Calculated properties

compound  space group  method  atomic volume [Å³/atom]  expt.
HgIBr (mercury(II) bromide iodide)  P2_12_12_1  r²SCAN+rVV10  35.5  -
Cs2AgFeBr6  P-3m1  r²SCAN+rVV10  31.7  -
ordered Cs0.5K0.5MnP  P4/nmm  r2SCAN meta-GGA  25.2  -
NaBeP  P4/nmm  r²SCAN+rVV10  15.6  -
Mg3WN4  I-42m  r2SCAN meta-GGA  12.9  -
AgTe3  P2_1/c  r2SCAN meta-GGA  35.9  AgTe3 (R3m): volume = 28.44 Å³/atom (diffraction)
Rb2MnTaS4  P4222  r²SCAN+rVV10  27.1  -
Ba2SrZr2O7  Cmc2_1  r2SCAN meta-GGA  15.7  -
Bi9O8Te3  C2/m  r2SCAN meta-GGA  20.7  -
NaWMoO6  F-43m  DFT (PBE)  12.8  -
Nb2Co3Ga2  R3m  r2SCAN meta-GGA  14.0  -
CsRb4AgAu4  P4/mmm  r2SCAN meta-GGA  35.9  -